First-principles data

delafossite cuprous aluminate in R-3m, No. 166
functional: r²SCAN+rVV10
cell volume per atom: 9.8 Å3/atom
experiment: volume 10.04 Å³/atom (diffraction)

AgGa₅Se₈ in P1, No. 1
functional: r²SCAN+rVV10
mass per unit volume: 5.28 g cm⁻³
energy of cohesion: 3.49 eV atom⁻¹

hematite (iron(III) oxide)
functional: PBEsol
mass per unit volume: 5.56 g cm⁻³
formation energy ΔE_cp relative to the most competing phases: -32 meV atom⁻¹
experiment: density 5.26 g/cm³ (α (hematite))

Na8SrZnW2N8 in C2
functional: the study of doping limits (r²SCAN, against HSE06's band edges)
depth of the n-type pinning level below the bottom of the conduction band: 0.85 eV

CuTe₂Y in R3m, No. 160
functional: HSE06+D3
formation energy: -1.07 eV atom⁻¹

(10-11)-oriented Ba₃BrCa₄ClH₁₂ surface in P-6, No. 174
functional: r2SCAN
surface energy: 0.47 J/m2

CuGa₃Ge₆Lu₆Ni₂Y₆ in P2₁/m, No. 11
functional: r2SCAN
remark: the magnetic order is undecided
magnetic moment per atom: 0.00 Bohr magnetons per atom

Ca₂Hf₇O₁₆ in R-3, No. 148
functional: r2SCAN
cell volume per atom: 12.2 Å3/atom
experiment: volume 12.21 Å³/atom (diffraction)

Fe₅GePt₄ in P4/m, No. 83
functional: r2SCAN
cell volume per atom: 13.8 Å3/atom

(100)-oriented AlGa₂IrO₆ surface in P2₁/m, No. 11
functional: the study of adsorption in HSE06 (starting from r²SCAN's structures)
remark: at this coverage
hybrid-DFT (HSE06) adsorption energy for *H: 1.74 eV

Zr5N6 in C2/m, (10-1) surface
functional: r2SCAN
electron work function: 2.59 eV

(101)-oriented yavapaiite-type BaO₈P₂Ti surface
functional: r2SCAN
surface energy: 0.64 J/m2

TlAg6Cu6Al11S24 in C2
functional: r²SCANh
theoretical E_gap: 1.68 eV

Al8Mo11ReN24 in Pmm2
functional: r2SCAN
magnetic moment per atom: 0.00 Bohr magnetons per atom

FeBeAl in C2
functional: r2SCAN
magnetic moment per atom: 0.00 Bohr magnetons per atom

(017)-oriented Ni₃Rh₂ surface in Immm, No. 71
functional: r2SCAN
electron work function: 4.79 eV

ilmenite-type nickel(II) titanate
functional: r2SCAN
cell volume per atom: 10.0 Å3/atom
experiment: volume 10.08 Å³/atom (diffraction)

BaHf₂LaN₄ in P4mm, No. 99
functional: r2SCAN
mass per unit volume: 8.42 g cm⁻³
energy of cohesion: 6.30 eV atom⁻¹
density of states at the Fermi energy: 0.385 per eV per atom

Hf2(OH)2C in R-3m
functional: r²SCAN+D4
magnetic moment per atom: 0.00 Bohr magnetons per atom

(110)-oriented CuV surface in P4/nmm, No. 129
functional: r2SCAN
electron work function: 4.59 eV

NaNbF6 in R-3
functional: optB86b-vdW
theoretical E_g^dir: 5.68 eV

Ca₂N₃P in Cmc2₁, No. 36
functional: r2SCAN
cell volume per atom: 13.8 Å3/atom

La3TiSb5 in P63/mcm
functional: r²SCAN+rVV10
formation energy: -1.18 eV atom⁻¹

α-Al₄C₄Si
functional: DD-r²SCANH
theoretical E_gap: 2.24 eV
experiment: band gap 2.4 eV (hexagonal, single crystal, UV-Vis-NIR transmittance)

AuInPa in F-43m, No. 216
functional: r2SCAN
magnetic moment per atom: 0.00 Bohr magnetons per atom

Sb₃Ti₂Zn in R3m, No. 160
functional: r2SCAN
formation energy: -0.29 eV atom⁻¹

AlAsS₃ in Cmc2₁, No. 36
functional: HSE06
theoretical E_g^dir: 2.49 eV
theoretical band gap including spin-orbit coupling: 2.14 eV

Hf₂KN₃ in P6₃/mmc, No. 194
functional: r2SCAN
mass per unit volume: 8.76 g cm⁻³
formation energy ΔE_cp relative to the most competing phases: -135 meV atom⁻¹
energy of cohesion: 6.30 eV atom⁻¹

Cs2Ca6Au2SnSb3 in P4mm
functional: r²SCAN+rVV10
mass per unit volume: 5.03 g cm⁻³
energy of cohesion: 3.38 eV atom⁻¹
density of states at the Fermi energy: 0.09 per eV per atom

(01-18)-oriented Cu₂NiTh surface in R-3m, No. 166, spin-paired calculation
functional: r2SCAN
surface energy: 1.44 J/m2

Na6Mg2Al2HfSnO12 in C2
functional: HSE06
theoretical E_gap: 5.43 eV

N₂TiW in P6₃/mmc, No. 194, neutral point defect V_N, N-rich growth conditions
functional: r2SCAN
E_form: 0.94 eV